Calculated properties

| Compound | Space group | Case | Functional | Remark | Result | lab value |
|---|---|---|---|---|---|---|
| TeAsI | No. 11 | - | HSE06+D3 | - | electron band mass 0.27 m_e | - |
| AuSbO2 | P63/mmc | - | DFT (PBEsol) | - | min. optical phonon freq. at Γ (imag. as negative) -106.2 cm^-1 | - |
| Pb4Cd2Se3Te3 | Cm | at 4.5 GPa | DFT (PBEsol) | - | volume per atom 27 A^3/atom | - |
| Rb2MoOCl5 | I4mm | - | DFT (r2SCAN) | - | directional harmonic mean hole mass ⟨1/mh*⟩⁻¹ 2.355 m_e; maximum local spin moment 0.877 μB | - |
| Sn2TiO4 | No. 135 | biaxially strained by +4.5% in the (001) plane, cell otherwise fixed | PET-OMat-S (machine-learned potential) | - | energy relative to the unstrained structure 18.51 meV atom⁻¹; mean biaxial stress (tension positive) 4.672 GPa | - |
| RbBeSb | No. 194 | - | mBEEF | - | electron band mass 0.40 m_e | - |
| Cr3Co | No. 223 | - | PBEsol+DMFT | - | largest long-lived d-shell local moment in the paramagnetic state 0.370 μB; largest instantaneous d-shell magnetic moment 2.010 μB; effective mass enhancement 1.491 | - |
| SnO2 | I4/m | +2.25% shear strain between [100] and [001] | GW (G0W0 from r2SCAN) | - | theoretical Eg^dir 4.000 eV | SnO2 (P42/mnm): band gap = 3.6 eV (n-type) |
| Zn2BeCd3Se6 | No. 156 | - | DFT (r2SCAN) | - | volume per atom 25 A^3/atom | - |
| TaMoV2GeSi | No. 6 | - | DFT (r2SCAN) | - | crystallographic density Dx 9.154 g/cm3; ⟨dNN⟩ 2.524 Å; cell parameter a 6.911 Å; lattice parameter b 3.301 Å; cell length c 7.626 Å; lattice parameter β (conventional cell) 90.40 ° | - |
| ZnO | No. 221 | - | PET-OMat-S (machine-learned potential) | - | volume per atom 10 A^3/atom | ZnO (P63mc): volume = 11.90 Å³/atom (293 K, diffraction) |
| Li2AlGaSe4 | No. 82 | - | DFT (PBEsol) | - | min. optical phonon freq. at Γ (imag. as negative) 69.26 cm^-1; photon energy at which the absorption coefficient reaches 10 μm⁻¹ 3.092 eV; optical reflectance for 589 nm light 21.44 %; index of refraction at 589 nm 2.725; extinction coefficient at 589 nm 0.000; index of refraction at 193 nm 2.129 | - |
| MoCo3Si2 | No. 123 | - | DFT (PBEsol) | - | bulk elastic modulus 257 GPa | - |
| LaNi | No. 63 | biaxially strained by +1% in the (001) plane | DFT (r2SCAN) | - | longest La bond length in the first coordination shell 3.280 Å; ε⊥ (normal to the (001) plane) -1.309 % | - |
| In3GaP3Sb | No. 8 | uniaxial [010] strain of +1.5% | DFT (r2SCAN) | - | volume per atom 27 A^3/atom | - |
| VNb2Mn3 | No. 139 | - | BEEF-vdW | - | enthalpy of formation -0.2 eV atom⁻¹ | - |
| Ba2VO3H | No. 71 | - | DFT (PBEsol) | doubtful: it relaxed to a cell whose proportions differ from the given one's by over 8% | directional harmonic mean hole mass ⟨1/mh*⟩⁻¹ 4.904 m_e; GH 52.86 GPa; Young's modulus (Voigt–Reuss–Hill average) 135.5 GPa; maximum local spin moment 1.272 μB; Poisson's ratio (Voigt–Reuss–Hill average) 0.282; longitudinal sound velocity vl (polycrystalline) 5.309 km/s | - |
| NbAlCo | No. 194 | using the NbRuCo cell parameters | DFT (r2SCAN) | - | magnetization M 0.0 μB/atom | - |
| Rb3CrO8 | I-42m | - | RS-DDH | - | magnetization M 0.1 μB/atom | - |
| Ti5Co4Ag | No. 123 | uniaxial [110] strain of +1.5% | DFT (PBEsol) | doubtful | near-Fermi-level density of states (DOS, window half-width ≈ 0.2 eV) 1.210 states/eV per atom; maximum local spin moment 0.608 μB; energy relative to the unstrained structure 1.172 meV atom⁻¹ | - |
| CoPt2Cu2 | No. 164 | uniaxial [0001] strain of +2.4% | PBEsol+SOC | - | theoretical band gap 0.0 eV | - |
| Ba2IrHgN | No. 123 | - | HISS | - | volume per atom 26 A^3/atom | - |
| Ag4Cd5Al | P4/mmm | - | MACE-MPA-0 (machine-learned potential) | - | volume per atom 20 A^3/atom | - |
| Y2CoCu | No. 123 | - | hybrid DFT (HSE06) | not the ground state | theoretical band gap 0.0 eV | - |